1. InGa₂Al₃N₆ (Cm), at p = 16 GPa: r²SCAN electron effective mass m* 0.27 m₀
2. SnGeSi₄N₈ (Pm), (001) biaxial strain, ε_∥ = -3%, ε_⊥ = 0: GGA-PBE calculated direct band gap 2.795 eV
3. YScSi₂O₇ (C2), biaxial ε_∥ = +2%, (010) plane: PBE0 calculated direct band gap 7.526 eV
4. KBiHf2O6 (Pmm2), -1.5% uniaxial strain along [100]: GGA-PBE (remark: doubtful) direction-averaged hole mass m_h (harmonic mean) 1.711 m₀
5. Ga₆AlP₄As₃ (R3m): WC E_form -0.4 eV/atom
6. MoSTe (R3m): LDA average volume per atom 20 A^3/atom
7. InGa₂Bi₃ (P3m1): GGA-PBEsol average volume per atom 34 A^3/atom
8. HfZr₂CrN₄ (C2/m): r²SCAN electronic density of states near the Fermi level (within about 0.2 eV) 0.328 states/eV per atom, spin polarization around the Fermi energy 8.31 %, maximum local spin moment 2.582 μ_B
9. Co₄HfZrSi₄ (Cmmm), strained +3.6% in shear between [010] and [100]: GGA-PBEsol nearest-neighbor distance averaged over all atoms 2.327 angstrom, minimum first-shell distance around Si 2.206 angstrom, first-shell Si bond distance (max.) 2.333 angstrom
10. HfSeTe (P3m1): rev-vdW-DF2 second-order elastic constant C33 40.62 GPa, second-order elastic constant C44 12.46 GPa, polycrystalline Poisson's ratio ν (Hill average) 0.225
11. CdHgSe₂ (P4/mmm), initial space group Amm2: LAK electronic density of states near the Fermi level (within about 0.2 eV) 0.268 states/eV per atom, Fermi velocity averaged over the Fermi surface 5.150 10⁵ m/s
12. PtNi₆CuAl₈ (Pmmm): GGA-PBE electronic density of states near the Fermi level (within about 0.4 eV) 0.347 states/eV per atom
13. W2CrB2 (Pnnm): GGA-PBE maximum local spin moment 0.000 μ_B
14. RbKVF₅ (C2/m): PBE+U lattice constant a 13.56 angstrom, b-axis length 5.955 angstrom, lattice parameter c 7.578 angstrom, conventional-cell β 117.2 deg
15. Mn6GaBi (P-6m2): GGA-PBE E_form 0.2 eV/atom
16. scrutinyite-type SnO₂: r2SCAN+rVV10 average volume per atom 12 A^3/atom; vs lab value: SnO2 (P42/mnm): volume = 11.92 Å³/atom (diffraction)
17. Pb2ZrSnO6 (Pmm2): MACE-MPA-0 (machine-learned potential) wavenumber of the lowest-lying optical phonon at the Brillouin zone centre (negative if imaginary) -65.32 1/cm
18. Ti₃Co₃Ge₂Si (P-62m): MACE-MPA-0 (machine-learned potential) bulk modulus 182 GPa
19. TiTaSiGe (Pmmm), -1% biaxial strain in the (010) plane: GGA-PBE first-shell Si bond distance (max.) 3.030 angstrom, lattice strain Δd/d_0 of the (010) planes 0.695 %
20. zinc-blende ZnSe (F-43m): rSCAN calculated direct band gap 2.113 eV; vs lab value: band gap = 2.67 eV (300 K, direct)
21. cubic perovskite BaGeO₃ (Pm-3m): HSE calculated direct band gap 0.524 eV
22. AgAu2Sn (Pmm2): GGA-PBE average volume per atom 20 A^3/atom
23. α-NaS: GGA-PBE electron effective mass m* 0.38 m₀
24. Ga₄P₂AsSb (R3m): HSE calculated direct band gap 0.419 eV
25. Al6N5As (P3m1): GGA-PBEsol average volume per atom 12 A^3/atom
26. MgCd₂ZnO₄ (P3m1): GGA-PBE lattice constant a 3.434 angstrom, lattice parameter c 11.35 angstrom, mass per unit volume 5.423 g/cc, nearest-neighbor distance averaged over all atoms 2.045 angstrom
27. GeSiO4 (F-43m): GW (G₀W₀@PBE) calculated E_g 7.6 eV
28. LiH (Fm-3m), +1.8% shear strain between [110] and [001]: MACE-MPA-0 (machine-learned potential) strain energy per atom 0.397 meV atom⁻¹, tangential stress 0.897 GPa
29. PbTiO₂Te (P4/mmm): GGA-PBEsol E_form -1.3 eV/atom
30. GeScSbSe₄ (I-4m2), uniaxially strained by +1.2% along [001]: r²SCAN average volume per atom 25 A^3/atom
31. Ni₃Pd (P-6m2): WC (remark: doubtful: it includes the strain energy of another functional's geometry) E_form 0.1 eV/atom
32. TaNbO₅ (C2/m): r²SCAN average volume per atom 14 A^3/atom